{"compound": "Cs2SrCl4", "space_group": "I4/mmm", "system": "lattice parameters set to Cs2CaCl4 values", "method": "PBEsol+D3(BJ)", "computed band gap [eV]": 5.29}
{"compound": "TaAgGe2", "space_group": "P4/nmm", "method": "PET-OMat-S (machine-learned potential)", "volume [Å³/atom]": 17.2}
{"compound": "ordered Rb0.5Li0.5Br", "space_group": "Immm", "system": "at 6 GPa", "method": "r²SCAN+D3(BJ)-ATM", "volume [Å³/atom]": 25.1, "experimental value": "Rb0.5Li0.5Br (Cmcm) at ambient pressure: volume = 31.56 Å³/atom (diffraction)"}
{"compound": "Cu3In", "space_group": "Pm-3m", "method": "PET-OMAD-S (machine-learned potential)", "remark": "without LO-TO splitting", "top optical phonon [cm-1]": 200}
{"compound": "ZrSe3", "space_group": "P21/m", "system": "uniaxial [010] strain of -1%", "method": "rVV10", "remark": "without LO-TO splitting", "top optical phonon [cm-1]": 274, "experimental value": "unstrained ZrSe3 (P21/m): highest zone-centre phonon = 302 cm⁻¹ (298 K, Ag mode, Raman)"}
{"compound": "KNa4CuO2Se", "space_group": "P4/mmm", "system": "uniaxial [001] strain of -3%", "method": "PBEsol", "volume [Å³/atom]": 20.2}
{"compound": "TiS", "space_group": "P63/mmc", "method": "PET-OMat-S (machine-learned potential)", "volume [Å³/atom]": 14.8, "experimental value": "volume = 15.18 Å³/atom (diffraction)"}
{"compound": "Ti4ZrRh", "space_group": "P4/mmm", "method": "r²SCAN+SOC", "density of states within about 0.2 eV of the Fermi level [states/eV per atom]": 0.883}
{"compound": "ordered Sn0.5Ge0.5", "space_group": "P63mc", "system": "uniaxial [0001] strain of +1%", "method": "r2SCAN", "mean transverse strain [%]": -0.155}
{"compound": "VPt3Zn2", "space_group": "P4/mmm", "method": "r2SCAN", "energy of formation [eV/atom]": -0.62}
{"compound": "KTlS", "space_group": "P3m1", "method": "HSE06", "mean electron mass [m_e]": 0.29}
{"compound": "ordered Sc0.25Ga0.25Al0.5N", "space_group": "P3m1", "system": "at 1.5 GPa", "method": "r2SCAN", "remark": "without LO-TO splitting", "top optical phonon [cm-1]": 794}
{"compound": "Ti3Pt3GeSi2", "space_group": "Imm2", "method": "optB88-vdW", "computed band gap [eV]": 0.93}
{"compound": "beta-TeO3", "system": "(10-10) in-plane biaxial strain of +0.8%", "method": "HSE03", "computed band gap [eV]": 2.57, "experimental value": "unstrained TeO3 (R-3c): band gap = 3.1 eV (reanalysis of a published diffuse reflectance spectrum)"}
{"compound": "Sr3CaTe4", "space_group": "Cmmm", "method": "PBEsol+D3(BJ)-ATM", "highest zone-centre vibration of the computed cell [cm⁻¹]": 187.9}
{"compound": "Mo3Co3Al2", "space_group": "R32", "system": "at 12 GPa", "method": "PBEsol", "density of states within about 0.2 eV of the Fermi level [states/eV per atom]": 0.815}
{"compound": "Sr2PdLiN", "space_group": "P4/mmm", "method": "HSE12", "lowest optical phonon at the zone centre (negative if imaginary) [cm⁻¹]": 53.84}
{"compound": "Zr4CP3", "space_group": "Pm-3m", "method": "PBEsol", "bulk modulus [GPa]": 161}
{"compound": "CrFeCoPb", "space_group": "F-43m", "system": "lattice parameters set to CrFeCoGe values", "method": "r2SCAN", "density of states within about 0.2 eV of the Fermi level [states/eV per atom]": 0.507, "mean Fermi velocity [10⁵ m/s]": 2.709, "spin polarisation near the Fermi level [%]": 65.32, "largest spin moment on one atom [μB]": 2.035}
{"compound": "LaRh2Zn3", "space_group": "P6/mmm", "system": "uniaxial [1-100] strain of -1%", "method": "PBEsol+DMFT", "computed band gap [eV]": 0.00}
{"compound": "Cu2CdGeTe4", "space_group": "I-42m", "method": "HISS", "computed band gap [eV]": 1.09}
{"compound": "K2CaZrS4", "space_group": "P2/m", "method": "PET-OMat-S (machine-learned potential)", "remark": "without LO-TO splitting", "top optical phonon [cm-1]": 300}
{"compound": "IrPt2", "space_group": "Immm", "method": "PBEsol", "remark": "without LO-TO splitting", "top optical phonon [cm-1]": 167}
{"compound": "BaCaGa", "space_group": "P4/nmm", "method": "PBEsol", "bulk modulus [GPa]": 22}